First-principles data

Q: What does PET-OMat-S (machine-learned potential) give for Fe1 In1 Mo1 (I4mm) (remark: without LO-TO splitting)?
A: The top zone-centre optical mode is 254 cm-1.

Task: estimate the PET-MAD-S 1.6 (machine-learned potential) result for Al4 N3 P1 (Pm) (remark: without LO-TO splitting).
Answer: top zone-centre optical mode 733 cm-1

Task: estimate the GFN1-xTB (tight binding) result for Bi2 Se1 Te1 (P3m1) (remark: without LO-TO splitting).
Answer: top zone-centre optical mode 210 cm-1

Q: What does PBE give for Al1 Cu2 O4 Sc1 (C2/m) (remark: without LO-TO splitting)?
A: The top zone-centre optical mode is 694 cm-1.

Task: estimate the LDA result for Co2 Ir1 Ta1 (P4/mmm) (remark: without LO-TO splitting).
Answer: top zone-centre optical mode 251 cm-1

Q: What does PBEsol give for MgMn (Pm-3m) (remark: not the ground state; without LO-TO splitting)?
A: The top zone-centre optical mode is 282 cm-1.

Q: What does PET-OMAD-S (machine-learned potential) give for TiSi (titanium monosilicide) (Cmmm) (ε_biax = +3% in the (001) plane, all other strains zero) (remark: without LO-TO splitting)?
A: The top zone-centre optical mode is 337 cm-1.

Task: estimate the PBEsol result for O6 Pb2 Sc1 Ta1 (Amm2) (remark: without LO-TO splitting).
Answer: top zone-centre optical mode 745 cm-1
In experiments on O6 Pb2 Sc1 Ta1 (Fm-3m), the highest zone-centre phonon is 830 cm⁻¹ (Raman scattering).